Q: What does r2SCAN+rVV10 give for Ag2IBr (I-42d)?
A: The density is 5.48 g/cm³, the energy above competing phases is 49 meV/atom and the cohesive energy is 2.62 eV/atom.

Q: What does r2SCAN+U, Reuss's bound at 300 K give for manganese aluminate spinel?
A: The Reuss bulk modulus at 300 K by r2SCAN+U is 193.4 GPa.
Experimentally, it has a bulk modulus of 200 GPa (single crystal, Brillouin scattering).